Simulation summary

formula; space group; case; experimental value; method; remark; result
Sr2PdO3; No. 71; -; -; r2SCAN; without LO-TO splitting; highest optical phonon frequency at Γ 628 cm^-1
PbGeC2; No. 115; +1% uniaxial strain along [110]; -; PBEsol; -; softest optical mode frequency at q = 0 (negative if unstable) 134.6 cm^-1
orthorhombic perovskite potassium metaniobate; -; -; highest zone-centre phonon 602 cm⁻¹ (orthorhombic perovskite, ceramic, 300 K, Raman scattering); PBEsol; without LO-TO splitting; highest optical phonon frequency at Γ 574 cm^-1
BaSrTi2O6; Cm; -; -; PBEsol; -; average volume per atom 12.2 Å^3/atom
RuCoNi2Al4; R-3m; -; -; LDA; -; "density of states within about 0.2 eV of the Fermi energy 0.672 states/eV per atom; largest atomic spin magnetic moment 0.001 μ_B"
Al2AsSb; No. 156; -; -; PBEsol; -; softest optical mode frequency at q = 0 (negative if unstable) 35.47 cm^-1
Mg3CdZn2O6; P3m1; -; -; SevenNet-l3i5 (machine-learned potential); -; average volume per atom 13.0 Å^3/atom
TiNbCo4; No. 51; -; -; PBEsol; -; average volume per atom 11.9 Å^3/atom
FePtPdNi; No. 47; -2.4% biaxial strain in the (010) plane; -; PBE; -; "a 3.588 Å; cell length b 3.951 Å; c-axis lattice parameter 3.775 Å; D_calc 12.91 g/cm³; mean nearest-neighbor separation 2.604 Å; shortest Pd–neighbor distance in the first coordination shell 2.604 Å"
SbAlP2; No. 115; -; -; HSE06; -; calculated band gap Eg 0.00 eV
CdHg3Te4; No. 115; -; -; Stillinger-Weber (force field); -; average volume per atom 33.8 Å^3/atom
HfPtS4; No. 10; -1.2% biaxial strain in the (100) plane; -; PBE0@PBE; -; calculated smallest direct gap 2.364 eV
CoIr2NiSi4; No. 6; at 4 GPa; -; PBE; -; "distance from Si to its farthest first-shell neighbor 2.738 Å; volume strain εV -1.991 %"
Zr2CN; No. 166; -; -; LDA; -; average volume per atom 12.1 Å^3/atom
chromium antimonate; No. 63; -; -; PET-OMat-S+D3(BJ) (machine-learned potential); not the ground state; softest optical mode frequency at q = 0 (negative if unstable) 106.9 cm^-1
In2PAs; No. 115; -; -; HSE06; -; calculated smallest direct gap 1.151 eV
ScAlN2; No. 156; +1.5% uniaxial strain along [0001]; -; r2SCAN; -; calculated smallest direct gap 3.501 eV
WSeTe; No. 186; -1.5% biaxial strain in the (0001) plane; -; PET-OMat-S+D3(BJ) (machine-learned potential); -; average volume per atom 21.6 Å^3/atom
Mg2CdZnO4; No. 12; -; -; r2SCAN; -; average volume per atom 10.5 Å^3/atom
AsCuS2; No. 156; -; -; SCAN; -; heat of formation -0.20 eV per atom
GeSSe; No. 156; -; -; PBE+D3(BJ); -; bulk elastic modulus 39 GPa
ScInN2; No. 166; -0.5% biaxial strain in the (0001) plane; -; PET-OMAD-S+D3(BJ) (machine-learned potential); -; "total energy per atom referenced to zero strain 0.795 meV/atom; mean in-plane stress (negative in compression) -2.227 GPa"
CdZnSe2; No. 26; -; -; PBE; -; "a 4.195 Å; cell length b 7.333 Å; c-axis lattice parameter 6.910 Å; D_calc 5.245 g/cm³; mean nearest-neighbor separation 2.534 Å; shortest interatomic distance involving Cd 2.667 Å"
MgCdS2; No. 156; -3% uniaxial strain along [11-20]; -; GW (G0W0 from PBE); -; calculated band gap Eg 3.07 eV
CdZnO2; No. 8; -4.5% biaxial strain in the (001) plane; -; r2SCAN; -; mean in-plane stress (negative in compression) -5.969 GPa
Pb5SSe2Te2; No. 160; -; -; PBE; doubtful; mh* (harmonic average over directions) 0.117 mₑ
beta-trisilicon tetranitride; -; +0.5% biaxial strain in the (10-10) plane; -; PBE+D3(BJ); -; mh* (harmonic average over directions) 0.989 mₑ
Bi3Te2Se; P3m1; -2.4% biaxial strain in the (0001) plane, other dimensions held; -; GFN1-xTB (tight binding); -; "total energy per atom referenced to zero strain 15.37 meV/atom; mean in-plane stress (negative in compression) -3.776 GPa"
tetragonal europium(II) titanate; -; +1.2% biaxial strain in the (001) plane; unstrained EuTiO3 (Pm-3m): volume 11.91 Å³/atom (diffraction); LDA; -; average volume per atom 11.4 Å^3/atom
Hf5ZrN6; No. 187; -; -; PBE; -; "a 3.156 Å; c-axis lattice parameter 16.35 Å; D_calc 12.57 g/cm³; mean nearest-neighbor separation 2.271 Å; shortest Zr–neighbor distance in the first coordination shell 2.296 Å; distance from Zr to its farthest first-shell neighbor 2.296 Å"
CdZnSSe; No. 156; +1.5% biaxial strain in the (0001) plane, other dimensions held; -; TASK; -; electron effective mass m* 0.19 mₑ
wurtzite BeO; P63mc; +0.8% biaxial strain in the (10-10) plane; unstrained BeO (P63mc): volume 6.90 Å³/atom (diffraction); Tersoff (force field); -; average volume per atom 7.5 Å^3/atom